Computed values

With DFT-PBEsol, we obtain for FeSb2 (Pnnm) (started as Pnn2) (remark: doubtful) a density of states N(E) averaged over approximately EF ± 0.2 eV of 0.491 states/eV per atom. Calculations on LaIrPb3 (I4mm) with PET-MAD-S 1.6 (machine-learned potential) yield a lowest optical-branch frequency at the BZ center (negative for an imaginary mode) of 39.78 cm-1. Calculations on ordered Ta0.75Nb0.25N (P3m1) with MACE-MPA-0 (machine-learned potential) yield an elastic tensor component C44 of 40.13 GPa, a Poisson's ratio νH in the Hill approximation of 0.425, a longitudinal sound speed in the polycrystalline material of 4.928 km s⁻¹, a vt (polycrystal) of 1.782 km s⁻¹ and a Debye temperature ΘD from the average sound velocity of 258.3 K. With DFT-PBE, we obtain for rock-salt CaTe (Fm-3m) a mean atomic volume of 32.6 Å3/atom. In the lab, it shows a volume of 31.93 Å³/atom (diffraction).